We ran r2SCAN on Sr2CaSbO6 [P21/c] and found that its calculated electronic band gap is 0.00 eV. When cesium hexachlorotitanate (Cs2TiCl6) [Fm-3m] is calculated with HSE06, the calculated electronic band gap is 3.57 eV. Experiment gives Cs2TiCl6 (Fm-3m) an optical gap of 2.54 eV (film, optical absorption onset). We ran rev-vdW-DF2 on yttrium monocarbide (YC) [C2/m] and found that its calculated electronic band gap is 0.00 eV. We ran HSE06 on Sr3CaTi4O12 [C2] and found that its calculated electronic band gap is 3.60 eV. When YCdTl [P-62m] (no spin) is calculated with r2SCAN, the calculated electronic band gap is 0.00 eV. When Rb2CuBr5 [I4mm] is calculated with HSE06, the calculated electronic band gap is 0.94 eV. We ran HSE06 on Mg2Ge2AsP3 [C2] and found that its calculated electronic band gap is 2.03 eV. When Ruddlesden–Popper Sr3Ti2O7 is calculated with G0W0 with spin-orbit coupling, the calculated electronic band gap is 3.89 eV. As measured, Sr3Ti2O7 (I4/mmm) has a band gap of 3.2 eV (layered perovskite). We ran HSE06 on hexagonal perovskite Ba5Nb4O15 and found that its calculated electronic band gap is 4.25 eV. In experiments on Ba5Nb4O15 (P-3m1), the band gap is 3.59 eV (powder, UV-vis diffuse reflectance). When Be2GeSiAs4 [I-4] is calculated with HSE06, the calculated electronic band gap is 1.26 eV. We ran HSE06 on MgCd2O3 [P-3m1] and found that its calculated electronic band gap is 2.09 eV. When Y3GaO6 [Cmc2_1] is calculated with HSE06, the calculated electronic band gap is 5.47 eV. Experiment gives it a band gap of 5.49 eV (powder, UV-visible absorption). We ran DD-RSH-CAM with spin-orbit coupling on silver zinc tin sulfide (Ag2ZnSnS4) [I-42m] and found that its calculated electronic band gap is 1.76 eV. When double perovskite Ca2ScSbO6 is calculated with G0W0 with spin-orbit coupling, the calculated electronic band gap is 6.69 eV. When Ag2MgGeO4 [I-4] is calculated with HSE06, the calculated electronic band gap is 1.99 eV. When Mo2TeSe3 [P3m1] is calculated with HSE06, the calculated electronic band gap is 1.11 eV. In experiments on Mo2TeSe3 (alloy, P63/mmc), the optical gap is 1.42 eV (1 layer, photoluminescence peak).